When Al (Fm-3m) is measured, the mean surface energy is 1.1 J/m² (300 K, approximate). At the EAM (force field) level, a (10-10)-oriented hcp aluminum surface [P63/mmc, no. 194] (d_slab = 12.3 Å) shows a γ_surf of 0.9 J/m^2.

At the MACE-MPA-0 (machine-learned potential) level, the O_N defect in zirconium nitride [P-3m1, no. 164] (site fraction 1/18) shows a substitution energy E_sub of -1.8 eV.

Measurements on undoped TiO2 (rutile, P42/mnm) find a band gap of 3.0 eV (direct). At the revPBE level, the V_Ti^{0} defect in rutile titanium dioxide (24-site supercell) shows a calculated max. energy gap near EF of 1.720 eV and a calculated energy gap between occupied and unoccupied states of 0.000 eV.

At the PBEsol level, a (010)-oriented ordered Ta0.25Nb0.75As0.25P0.75 surface [Cm, no. 8] (d_slab = 6.7 Å) shows a γ_surf of 2.8 J/m^2.

Experiment gives unstrained HfSe2 (P-3m1) a band gap of 1.0 eV (295 K, scanning tunnelling spectroscopy). According to HSE06, 1T-HfSe2 [P-3m1] (under +0.8% of biaxial strain in the (0001) plane) has a calculated max. energy gap near EF of 1.006 eV and a calculated energy gap between occupied and unoccupied states of 1.006 eV.

At the HSE06@PBE level, an atomically thin sheet of MoSSe [P63mc, no. 186] (1 ML) (remark: doubtful) shows an EA of 3.2 eV.

At the PBE level, SnVH [P-6m2, no. 187] shows a density of states within about 0.4 eV of the Fermi energy of 0.867 states/eV per atom.

According to rSCAN, a (100)-oriented anatase-type zirconium dioxide surface (d_slab = 10.1 Å) has a VBM depth below vacuum of 6.8 eV.